MACE-MPA-0 (machine-learned potential) gives DyIrSi3 (dysprosium iridium silicide) (I4mm) an enthalpy of formation of -0.79 eV/atom.
MACE-MPA-0 (machine-learned potential) predicts that Sr3Mg2CoO6 (strontium magnesium cobalt oxide) (C2) has a Voigt–Reuss–Hill shear modulus of 32.04 GPa, an E_Hill of 85.01 GPa, a maximum phonon frequency at Γ (simulation cell) of 587.8 cm⁻¹, a ΔE_mix vs. P3121 SrMgO2 and P3121 SrCoO2 of 12.63 meV per atom, a polycrystalline Poisson's ratio ν (Hill average) of 0.327 and a polycrystalline longitudinal elastic wave velocity vl of 5.513 km/s.
vdW-DF gives scheelite-type BaMoO4 (I4_1/a) ((001) in-plane biaxial strain of +1.5%) a ΔE vs. the undeformed cell of 2.201 meV per atom and an average in-plane normal stress (+ tensile, − compressive) of 1.275 GPa.
SevenNet-l3i5 (machine-learned potential) predicts that Cs2KZrOCl5 (I4mm) (remark: without LO-TO splitting) has an ω_max(Γ) of 786 cm⁻¹.
DFT (r2SCAN) gives Ta3NbMn2 intermetallic (Fmm2) a mass density of 13.03 g cm⁻³, a mean nearest-neighbor separation of 2.577 Å, a lattice parameter a of 5.068 Å, a unit cell dimension b of 8.578 Å, a cell parameter along the c axis of 8.743 Å and an average distance d_avg from Nb to the 15 nearest atoms of 3.001 Å.
hybrid DFT (HSE06) predicts that FeCoSn2Si2 (iron cobalt tin silicide) (C2) has an enthalpy of formation of 0.36 eV/atom.
DFT (r2SCAN) gives MnGe4S2Se3 (R3m) (remark: not the ground state) an enthalpy of formation of -0.31 eV/atom.
MACE-MPA-0 (machine-learned potential) gives ZnIn2SnO6 (zinc indium tin oxide) (R3) a bulk modulus of 140 GPa.
SevenNet-l3i5 (machine-learned potential) predicts that A15 Ti3Ir ((001) in-plane biaxial strain of +3.6%) has a V/N of 16.2 Å³/atom. When unstrained Ti3Ir (Pm-3n) is measured, the volume is 15.71 Å³/atom (diffraction).
PET-OMAD-S (machine-learned potential) predicts that Ge5SSeTe3 (Cm) ((001)-plane biaxial strain: +2%, cell clamped out of plane) (remark: without LO-TO splitting) has an ω_max(Γ) of 232 cm⁻¹.
vdW-DF-cx predicts that Mg2H2O3 (P-3m1) has a V/N of 8.7 Å³/atom.
DFT (r2SCAN) gives wolframite-type MgMoO4 (at a pressure of 6 GPa) a softest optical mode frequency at q = 0 (negative if unstable) of 125.5 cm⁻¹, an average ε∞ of 4.562 and a direction-averaged n(0) of 2.136. Experiment gives MgMoO4 (C2/m) at ambient pressure a refractive index of 1.83 (powder, at 589 nm, middle principal value, grain immersion in white light).
rev-vdW-DF2 predicts that Pt3Zn intermetallic (Cmmm) has a V/N of 15.0 Å³/atom. Measurements on Pt3Zn (Pm-3m) find a volume of 14.75 Å³/atom (diffraction).
DFT (PBEsol) gives RuIr5 intermetallic (Cmmm) a calculated E_gap of 0.00 eV.
EAM (force field) predicts that MgPd3Ni2 (P-3m1) has an elastic constant C44 of 16.06 GPa, a polycrystalline Poisson's ratio ν (Hill average) of 0.413, a polycrystalline longitudinal elastic wave velocity vl of 4.343 km/s, a transverse sound velocity vt of the polycrystalline aggregate of 1.675 km/s and a Debye temperature from elastic constants of 229.1 K.
rVV10 gives Sn2Pt2S6TeSe (Cm) a V/N of 23.0 Å³/atom.
DFT (PBEsol) gives Sn3Ge2Pb7 (Cm) a bulk modulus of 36 GPa.
HSEsol gives Zr3In2Si (zirconium indium silicide) (P4/mmm) (in the unit cell of Zr3In2Al) a calculated E_gap of 0.00 eV.
DFT (PBEsol) gives In2BiSbS6 (Pmn2_1) ((100) in-plane biaxial strain of +0.75%) a softest optical mode frequency at q = 0 (negative if unstable) of 20.91 cm⁻¹.
DFT (PBEsol) gives NiSbSe (Pmn21) a softest optical mode frequency at q = 0 (negative if unstable) of 88.48 cm⁻¹, a λep of 0.372 and an electronic mean free path at room temperature of 6.819 nm.
DFT (r2SCAN) gives Ga3AlAs2N2 (P3m1) an average DOS within approximately ±0.2 eV of the Fermi level of 0.068 states/eV per atom.
DFT-LDA predicts that Ta3AsP2 (P-6m2) has an enthalpy of formation of -0.90 eV/atom.
r2SCANh predicts that TlNa2CuO2 (I4mm) has a calculated E_gap of 0.78 eV.
DFT (PBEsol) gives Ba3Al2MoO9 (barium aluminum molybdenum oxide) (P-3m1) (at a pressure of 2 GPa) a softest optical mode frequency at q = 0 (negative if unstable) of 115.4 cm⁻¹.